Computed values

ScPdAuZn (F$\bar{4}$3m, No. 216)
functional: DFT-r2SCAN
bulk modulus K: 129 GPa

Na$_{15}$Pb$_4$ (I$\bar{4}$3d, No. 220)
functional: DFT-r2SCAN
bulk modulus K: 15 GPa

Ba$_3$GeI$_2$ (Fddd, No. 70)
functional: r2SCAN+rVV10
bulk modulus K: 22 GPa

Fe$_2$Ge$_3$ (Pcca, No. 54)
functional: DFT-r2SCAN
bulk modulus K: 108 GPa

ErWC2 (Pnma)
functional: DFT-r2SCAN
bulk modulus K: 224 GPa

SrRu$_2$IrGa$_4$ (R$\bar{3}$m, No. 166)
functional: DFT-r2SCAN
bulk modulus K: 106 GPa

La$_2$Ir$_4$GeAs$_3$ (P$\bar{4}$m2, No. 115)
functional: DFT-r2SCAN
bulk modulus K: 164 GPa

SrAg$_2$SnS$_4$ (I222, No. 23)
functional: DFT-r2SCAN
bulk modulus K: 42 GPa

W$_2$IrB$_2$ (P4/mbm, No. 127)
functional: DFT-r2SCAN
bulk modulus K: 358 GPa

Co$_4$IrAl$_5$ (P4/mmm, No. 123)
functional: DFT-r2SCAN
bulk modulus K: 196 GPa

Ta$_2$Fe$_3$Ru (P6$_3$/mmc, No. 194)
functional: DFT-r2SCAN
bulk modulus K: 198 GPa

Ho2Rh3Sn5 (Cmc21)
functional: DFT-r2SCAN
bulk modulus K: 112 GPa

CaAg$_6$O$_8$ (Fm$\bar{3}$m, No. 225)
functional: DFT-r2SCAN
bulk modulus K: 110 GPa

Y$_2$Ga$_2$Al (C2/m, No. 12)
functional: DFT-r2SCAN
bulk modulus K: 78 GPa

Mg$_4$MnRh$_5$ (P4/mmm, No. 123)
functional: DFT-r2SCAN
bulk modulus K: 135 GPa

Cd$_4$Al$_6$O$_{12}$Se (I$\bar{4}$3m, No. 217)
functional: DFT-r2SCAN
bulk modulus K: 108 GPa

hexagonal C40 titanium disilicide
functional: DFT-r2SCAN
bulk modulus K: 151 GPa
lab value: TiSi2 (Fddd): bulk modulus 148.9 GPa (single crystal, Hill average of Nakamura's measured elastic constants)

Ti$_3$Rh (Cmcm, No. 63)
functional: DFT-r2SCAN
bulk modulus K: 148 GPa

CaNiSn$_2$ (Cmcm, No. 63)
functional: DFT-r2SCAN
bulk modulus K: 64 GPa

La$_2$Rh$_4$ZnSn$_3$ (P$\bar{4}$m2, No. 115)
functional: DFT-r2SCAN
bulk modulus K: 118 GPa

Y3Cu8Zn (R3m)
functional: DFT-r2SCAN
bulk modulus K: 100 GPa

Sc$_4$CBi$_2$N (P$\bar{3}$m1, No. 164)
functional: DFT-r2SCAN
bulk modulus K: 101 GPa

Ho5Ru19P12 (P-62m)
functional: DFT-r2SCAN
bulk modulus K: 226 GPa

In2SnS4 (Cmcm)
functional: DFT-r2SCAN
bulk modulus K: 65 GPa

Mo$_2$IrB$_2$ (Pnnm, No. 58)
functional: DFT-r2SCAN
bulk modulus K: 326 GPa

C$_{14}$H$_{28}$N$_2$O$_4$ (P$\bar{1}$, No. 2)
functional: r2SCAN+rVV10
bulk modulus K: 15 GPa

SrPbTe$_2$ (P4/mmm, No. 123)
functional: r2SCAN+rVV10
bulk modulus K: 41 GPa

ScNbGe (P4/nmm, No. 129)
functional: DFT-r2SCAN
bulk modulus K: 120 GPa

ZnGeF$_6$ (zinc hexafluorogermanate) (R$\bar{3}$, No. 148)
functional: DFT-r2SCAN
bulk modulus K: 36 GPa

ScHf$_2$Zr$_7$ (Immm, No. 71)
functional: DFT-r2SCAN
bulk modulus K: 92 GPa

Y$_5$ZrSb$_6$ (C2/m, No. 12)
functional: r2SCAN+rVV10
bulk modulus K: 71 GPa

ZnAlCrS$_4$ (Imma, No. 74)
functional: DFT-r2SCAN
bulk modulus K: 95 GPa